Crystal; Space group; System; Method; Result; observed
copper niobium oxide (CuNbO₃); R3̄; -; r2SCAN meta-GGA; "lattice constant a 5.259 Å; lattice constant c 14.24 Å; density 5.972 g/cm³; mean distance to the nearest neighbour 1.949 Å"; -
Pd6Se; R-3m; -; r2SCAN meta-GGA; "lattice constant a 4.433 Å; lattice constant c 18.98 Å; density 11.06 g/cm³; mean distance to the nearest neighbour 2.631 Å"; -
potassium gold sulfide (KAuS₂); Cmcm; -; HSE06 hybrid DFT; "lattice constant a 5.409 Å; lattice constant b 13.67 Å; lattice constant c 6.958 Å; density 3.875 g/cm³; mean distance to the nearest neighbour 2.582 Å"; -
Zr2FeCo2; Immm; -; DFT (PBEsol); "lattice constant a 3.748 Å; lattice constant b 5.060 Å; lattice constant c 7.831 Å; density 7.964 g/cm³; mean distance to the nearest neighbour 2.455 Å"; -
indium zinc oxide (In₂Zn₂O₅); P3̄m1; -; r2SCAN+rVV10; "lattice constant a 3.223 Å; lattice constant c 11.77 Å; density 6.904 g/cm³; mean distance to the nearest neighbour 2.125 Å"; -
niobium molybdenum selenide (Nb₂Mo₃Se₁₀); Cm; biaxial ε∥ = -1.2%, (001) plane; r2SCAN+D3(BJ); "lattice constant a 12.79 Å; lattice constant b 3.326 Å; lattice constant c 15.06 Å; density 6.814 g/cm³; mean distance to the nearest neighbour 2.541 Å; shortest distance from Nb to its first shell of neighbours 2.531 Å"; -
barium calcium manganese oxide (BaCaMnO₄); I4mm; uniaxial strain ε = +1% along [001]; HSE06 hybrid DFT; "lattice constant a 3.791 Å; lattice constant c 12.95 Å; density 5.288 g/cm³; mean distance to the nearest neighbour 2.076 Å; shortest distance from Ca to its first shell of neighbours 2.437 Å; longest distance from Ca to its first shell of neighbours 2.945 Å"; -
InSnCu2; P-3m1; P-3m1 order with 50% unlike pairs; r2SCAN meta-GGA; "lattice constant a 4.104 Å; lattice constant c 10.13 Å; density 8.103 g/cm³; mean distance to the nearest neighbour 2.604 Å"; -
uranium arsenide (UAs₂); P4/nmm; -; DFT (PBEsol); "lattice constant a 3.909 Å; lattice constant c 7.918 Å; density 10.64 g/cm³; mean distance to the nearest neighbour 2.803 Å"; a = 3.96 Å (tetragonal anti-Cu2Sb type, powder, energy-dispersive X-ray diffraction)
Ga₂TeS; P4/mmm; 1 GPa; r2SCAN meta-GGA; "lattice constant a 3.925 Å; lattice constant c 5.561 Å; density 5.799 g/cm³; mean distance to the nearest neighbour 2.775 Å; shortest distance from S to its first shell of neighbours 2.775 Å; longest distance from S to its first shell of neighbours 2.780 Å"; -
CoNiGe2Si2; R3m; +2% biaxial strain in the (0001) plane; r2SCAN meta-GGA; "lattice constant a 3.942 Å; lattice constant c 18.84 Å; density 6.271 g/cm³; mean distance to the nearest neighbour 2.321 Å; shortest distance from Si to its first shell of neighbours 2.246 Å; longest distance from Si to its first shell of neighbours 2.405 Å"; -
barium lead tin oxide (Ba₂PbSn₂O₇); I4/mmm; 10 GPa; r2SCAN meta-GGA; "lattice constant a 4.039 Å; lattice constant c 20.99 Å; density 8.062 g/cm³; mean distance to the nearest neighbour 2.175 Å"; -
Mg₈Pd₂Ag₄SnSi; C2/m; 3 GPa; r2SCAN meta-GGA; "lattice constant a 15.42 Å; lattice constant b 4.556 Å; lattice constant c 7.958 Å; density 5.932 g/cm³; mean distance to the nearest neighbour 2.733 Å; shortest distance from Si to its first shell of neighbours 2.766 Å"; -
indium gallium selenide (In₃GaSe₄); P3m1; uniaxial strain ε = -0.8% along [112̄0]; r2SCAN+D3(BJ); "lattice constant a 3.950 Å; lattice constant c 16.75 Å; density 5.382 g/cm³; mean distance to the nearest neighbour 2.596 Å; shortest distance from Se to its first shell of neighbours 2.515 Å; longest distance from Se to its first shell of neighbours 2.628 Å"; -
Rh5Co; P4/mmm; -; DFT (PBEsol); "lattice constant a 2.660 Å; lattice constant c 11.06 Å; density 12.17 g/cm³; mean distance to the nearest neighbour 2.608 Å; shortest distance from Co to its first shell of neighbours 2.556 Å; longest distance from Co to its first shell of neighbours 2.660 Å"; -
C12H8AgN5O3; C2; at 6 GPa; HSE06+D3; "lattice constant a 26.09 Å; lattice constant b 6.052 Å; lattice constant c 3.305 Å; density 2.432 g/cm³; mean distance to the nearest neighbour 1.188 Å; shortest distance from Ag to its first shell of neighbours 2.205 Å"; -